Compound & Symmetry & System & Theory & Remark & Result & experiment \\
\hline
InK$_2$Br$_5$ & C2 & - & rMS-RPBEl & - & mean electron mass 0.81 electron masses & - \\
epsilon-SnCu$_3$ & Pmmn & (010) plane strained biaxially by -2.4% & DFT-r2SCAN & - & lattice constant a 4.178 Å; lattice constant b 5.647 Å; lattice constant c 4.674 Å; density 9.318 g/cm³; mean distance to the nearest neighbour 2.594 Å; shortest distance from Sn to its first shell of neighbours 2.671 Å & SnCu3 (Pmmn): a = 4.32, b = 5.49, c = 4.74 Å (diffraction, on the paper's own axes); unstrained SnCu3 (orthorhombic Cu3Ti type, Pmmn): density 8.9 g/cm³ \\
Ga4In & C2/m & - & DFT-HSE06 & - & calculated band gap 0.00 eV & - \\
ZnRh$_3$W$_2$ & P4/mmm & - & optB86b-vdW & - & energy of formation -0.27 eV per atom & - \\
GaYN$_2$ & P2/m & - & PET-MAD-S 1.6 (machine-learned potential) & without LO-TO splitting & top optical phonon 728 cm⁻¹ & - \\
Cu2ZnSiS4 & Pmn21 & +0.75% uniaxial strain along [001] & AM05 & - & volume 17.8 Å³ per atom & unstrained Cu2ZnSiS4 (Pmn21): volume 18.26 Å³/atom (296 K, diffraction) \\
In2Te5(I) & Cc & - & optB88-vdW & doubtful & volume 36.7 Å³ per atom & In2Te5 (C2/c): volume 35.19 Å³/atom (diffraction) \\
Al$_2$RuCa & P4/mmm & - & SOGGA11 & - & calculated band gap 0.00 eV & - \\
W$_2$NiCoP$_4$ & P$\bar{3}$m1 & - & DFT-r2SCAN & without LO-TO splitting & top optical phonon 398 cm⁻¹ & - \\
ordered In$_{0.5}$Ga$_{0.5}$N & P$\bar{4}$m2 & (100) plane strained biaxially by -2% & GFN1-xTB (tight binding) & - & energy relative to the unstrained cell 6.080 meV/atom; mean in-plane stress, positive in tension -3.356 GPa & - \\
SnCsCO$_3$F & P$\bar{6}$m2 & - & DFT-r2SCAN & - & lowest optical phonon at the zone centre (negative if imaginary) -258.0 cm⁻¹; mean electronic relative permittivity 3.557; long-wavelength refractive index (mean over directions) 1.886; birefringence (extraordinary less ordinary index) -0.133 & - \\
BiSb$_5$As$_3$Se$_3$ & Cm & - & BEEF-vdW & doubtful: it includes the strain energy of another functional's geometry & energy of formation 0.03 eV per atom & - \\